First-principles data

GGA-PBEsol gives RuAg [Pmma] a mean density of states in a window of roughly ±0.4 eV centred on EF of 0.966 states/eV per atom and an energy relative to the ordered P6̄m2 structure of -27.96 meV atom⁻¹.
Experiment gives Ag2Te (P21/c) at ambient pressure a volume of 22.61 Å³/atom (diffraction). r²SCAN gives Ag2Te [F-43m] (at 2 GPa) a volume of 23.3 Å^3/atom.
GGA-PBEsol gives NbHfBa₂O₆ [P4/mmm] (shear strain of +6.75% between the [001] and [110] directions) an average nearest-neighbor distance ⟨dNN⟩ of 2.206 Å, a d_min(Nb–first shell) of 2.034 Å and a longest Nb–neighbour distance in the first coordination sphere of 2.059 Å.
PBE+U predicts that EuMoBC [Pnma] has a maximum local spin moment of 6.640 μ_B.
GGA-PBE predicts that AlIn₂PAs₂ [Cm] (8 GPa) has a volume of 23.6 Å^3/atom.
GGA-PBE predicts that AlIn₂YN₄ [I4/mmm] (remark: without LO-TO splitting) has an ω_max(Γ) of 578 cm^-1.
PET-OMAD-S (machine-learned potential) predicts that ScInN2 [R-3m] (-1.2% biaxial strain in the (0001) plane) has an E(ε) − E(0) of 4.589 meV atom⁻¹ and an avg. in-plane stress (+ = tension) of -5.278 GPa.
PBE+D3(BJ) gives W2Mo2Se7Te [P3m1] (+2% biaxial strain in the (0001) plane) (remark: doubtful) an electron effective mass m* of 0.61 m₀.